Simulation summary

compound	space group	system	functional	volume per atom [Å³ per atom]	experiment
CsCl-type lanthanum monotelluride	-	-	DFT-PBE	31	LaTe (Fm-3m): volume = 33.22 Å³/atom (diffraction)
LaScS3	Pnma	-	DFT-r2SCAN	23	-
BaSrAl6	Pmma, orthorhombic	-	DFT-r2SCAN	25	-
CsBi2F7	Pmmn, orthorhombic	no spin	DFT-r2SCAN	19	-
YCuOSe	R-3m	-	r²SCAN+rVV10	16	-
CeNiGa2	Cmcm, orthorhombic	-	DFT-r2SCAN	19	-
ZrMoP	P-62m	-	DFT-PBE	16	-
BaAuGe	P63/mmc, hexagonal	-	DFT-r2SCAN	28	-
Rb2AlBO4	F-43m, cubic	-	DFT-r2SCAN	13	-
Ta3Nb2As4	Cm, monoclinic	-	DFT-r2SCAN	19	-
Nb5AuSb2	P-4m2, tetragonal	-	DFT-PBEsol	18	-
Na6AuSc5O12	P-1, triclinic	-	DFT-r2SCAN	12	-
rock-salt ytterbium monoselenide	-	-	r²SCAN+rVV10	24	volume = 22.67 Å³/atom (diffraction)
CeRh3B2	P6/mmm, hexagonal	-	DFT-PBE	13	volume = 13.34 Å³/atom (diffraction)
LaLuAl2O6	R3	-	DFT-r2SCAN	11	-
ZrNi2Al5	I4/mmm, tetragonal	-	DFT-r2SCAN	14	-
YCu2HgP2	P-3m1, trigonal	-	DFT-r2SCAN	18	-
Lu3InC	Pm-3m, cubic	-	DFT-r2SCAN	22	-
LiPbBr3	Cmcm	-	DFT-r2SCAN	27	-
SmAuSb2	P4/nmm, tetragonal	-	r²SCAN+rVV10	25	-
strontium yttrium oxide	Fd-3m, cubic	-	DFT-r2SCAN	17	SrY2O4 (Pnma): volume = 14.58 Å³/atom (diffraction)
AcCuSe2	Cmc21	-	DFT-r2SCAN	25	-
YRuSi	P4/nmm, tetragonal	-	DFT-r2SCAN	19	-
Ba2ScInO5	Ima2, orthorhombic	-	DFT-r2SCAN	17	-